First-principles data

BiSO (I4/mmm, No. 139) was studied in optB88-vdW, where its calculated E<sub>g</sub> equals 0.3 eV.

Within DFT-HSE06, RaSrF<sub>2</sub> (R-3m, No. 166) is found to have an E<sub>f</sub> of -2.9 eV per atom.

Within DFT-PBEsol, zinc-blende BP (F-43m) (-1.2% uniaxial strain along [001]) (remark: without LO-TO splitting) is found to have an ω<sub>max</sub>(Γ) of 817 1/cm. In experiments on unstrained BP (zinc blende, F-43m), the highest zone-centre phonon is 794 cm⁻¹ (300 K, Raman scattering).

Within DFT-r2SCAN, AgPbSeF (P4/nmm, No. 129) (-1.5% equibiaxial strain in (001)) (remark: without LO-TO splitting) is found to have an ω<sub>max</sub>(Γ) of 259 1/cm.